compound & symmetry & system & method & volume [Å3/atom] & experimental value \\
\hline
Nb4W5 & I4/mmm & uniaxially strained by +3.6% along [110] & PET-OMAD-S (machine-learned potential) & 16.6 & - \\
Cu2SnS2Te & Imm2 & - & MACE-MPA-0 (machine-learned potential) & 23.2 & - \\
Sr2Pd4As3 & I-4m2 & biaxially strained by +1% in the (001) plane & DFT (PBEsol) & 20.5 & - \\
SrB6 & Pm-3m & uniaxially strained by -2.25% along [110] & PET-OMat-S (machine-learned potential) & 10.4 & - \\
TiCoRhSi & Cmmm & - & PET-OMat-S (machine-learned potential) & 12.9 & - \\
Co4PtMn3 & R3m & - & MACE-MPA-0 (machine-learned potential) & 12.2 & - \\
Li4CuCl5 & R3m & - & hybrid DFT (HSE06) & 20.5 & - \\
Bi2WO6 & C2/m & -1.5% uniaxial strain along [010] & PET-OMat-S+D3(BJ) (machine-learned potential) & 14.0 & unstrained Bi2WO6 (C2/m): volume 14.40 Å³/atom (diffraction) \\
MnFe6Ge & P-6m2 & uniaxially strained by +3.6% along [11-20] & DFT (r2SCAN) & 12.2 & - \\
Cr3Ir & Pm-3m & - & DFT (PBEsol) & 12.1 & Cr3Ir (Pm-3n): volume 12.71 Å³/atom (diffraction) \\
MgTe & P63/mmc & external pressure of 4 GPa & DFT (r2SCAN) & 29.2 & MgTe (P63mc) at ambient pressure: volume 33.00 Å³/atom (diffraction) \\
Ta3Ni & Pm-3n & - & AM05 & 15.9 & - \\
BaCo2Ge & P63/mmc & - & DFT (PBEsol) & 20.5 & - \\
V2GaC & R-3m & - & DFT (r2SCAN) & 11.9 & - \\
FeCo4Ga3 & R-3m & biaxially strained by -2% in the (0001) plane & DFT (PBEsol) & 11.0 & - \\
Ba3CaLa2N4 & Pm & at 6 GPa & DFT (r2SCAN) & 22.6 & - \\
CdHg3S4 & P-43m & biaxially strained by -3% in the (110) plane & TM & 25.0 & - \\
La3Pt3InGaSn & Pm & - & PET-OMAD-S (machine-learned potential) & 22.5 & - \\
Ba2BO3Br & P321 & - & vdW-DF3-opt2 & 24.6 & - \\
MnPt2Pd8 & C2/m & ferromagnetically ordered & DFT (PBEsol) & 14.5 & - \\
Zr2PtS6 & P-31m & - & rev-vdW-DF2 & 21.7 & - \\
Co3Pt2 & P-3m1 & biaxially strained by -0.75% in the (0001) plane & DFT (PBEsol) & 12.5 & - \\
ZnAlNO & Pmc21 & - & DFT (PBEsol) & 11.1 & - \\
AgAu3O4 & P-1 & P-1 atomic arrangement with 57% mixed pairs & DFT (PBEsol) & 15.4 & - \\